formula & symmetry & case & method & remark & result & expt. \\
\hline
LaYTe6 & Amm2 & +1.6% biaxial strain in the (001) plane & PBE+D3(BJ) & doubtful & mean density of states in a window of roughly ±0.2 eV centred on E$_F$ 0.293 states/eV per atom & - \\
In4Ga3As7 & R3m & R3m order with 43% unlike pairs & WC & doubtful: it includes the strain energy of another functional's geometry & formation energy per atom -0.2 eV per atom & - \\
alpha-gallia & R$\bar{3}$c & +2.4% [11$\bar{2}$0] uniaxial strain & HSE06@PBE & - & calculated E$_{gap}$ 4.2 eV & unstrained Ga2O3 (α, corundum, R-3c): band gap 5.1 eV \\
dichromium pentafluoride & C2/c & - & rSCAN & - & maximum spin magnetic moment on a single atom 3.478 Bohr magnetons & ordered moment 3.59 μB (for Cr, the larger of two sites', assigned to Cr²⁺, at 2 K, by neutron diffraction, on a powder) \\
Ca$_3$ScCrO$_6$ & R$\bar{3}$c & - & r2SCAN & - & net spin moment 0.0 Bohr magnetons per atom & - \\
La$_2$SSe$_2$ & P$\bar{6}$m2 & (10$\bar{1}$0)-plane biaxial strain: -1.5% & LDA & - & E(ε) − E(0) 3.419 meV per atom; mean in-plane stress (negative in compression) -1.053 GPa & - \\
ordered In$_{0.25}$Ga$_{0.75}$Se & P3m1 & (0001)-plane biaxial strain: -1% & r2SCAN & - & calculated minimum vertical band gap 1.213 eV & - \\
Sr2CuTeO6 & I4/m & - & PBE & - & maximum spin magnetic moment on a single atom 0.738 Bohr magnetons & ordered moment 0.69 μB (tetragonal double perovskite, powder, for Cu, 1.5 K, neutron diffraction) \\
MgCd2HgS4 & P3m1 & - & HSE06@PBE & - & calculated minimum vertical band gap 1.694 eV & - \\
WRe$_3$O$_{12}$ & Pmm2 & +0.8% [100] uniaxial strain & rVV10 & - & a 3.805 angstrom; unit-cell parameter b 3.796 angstrom; lattice parameter c 13.96 angstrom; density ρ 7.695 g/cm^3; average nearest-neighbor distance 1.823 angstrom; minimum first-shell coordination distance d$_{min}$ of W 1.713 angstrom & - \\
ZrSnS2Se2 & - & sheet & HSE06 & doubtful & E$_{vac}$ − E$_{VBM}$ 6.4 eV & - \\
ScSi$_2$NbO$_8$ & I$\bar{4}$m2 & - & PBEsol & - & hole effective mass m$_h$* harmonically averaged over directions 2.482 m₀ & - \\
Ag$_6$CS & P$\bar{6}$m2 & - & PET-OMAD-S (machine-learned potential) & - & frequency of the lowest Γ-point optical mode (negative values denote imaginary frequencies) -215.2 cm-1 & - \\
RhCu$_3$ & Cmmm & - & PBEsol & - & frequency of the lowest Γ-point optical mode (negative values denote imaginary frequencies) 88.26 cm-1 & - \\
elemental gallium-I & - & (100)-plane biaxial strain: +0.5% & PBE & doubtful: the k-mesh, or the interpolation on it, may be too coarse & E(ε) − E(0) 0.384 meV per atom; mean in-plane stress (negative in compression) 0.468 GPa & - \\
zinc germanium dinitride & R$\bar{3}$m & +1.5% biaxial strain parallel to (10$\bar{1}$0), zero out-of-plane strain & PBEsol & without LO-TO splitting & ω$_{max}$(Γ) 602 cm-1 & unstrained ZnGeN2 (Pna21): highest zone-centre phonon 785.9 cm⁻¹ (single crystal, polarized micro-Raman) \\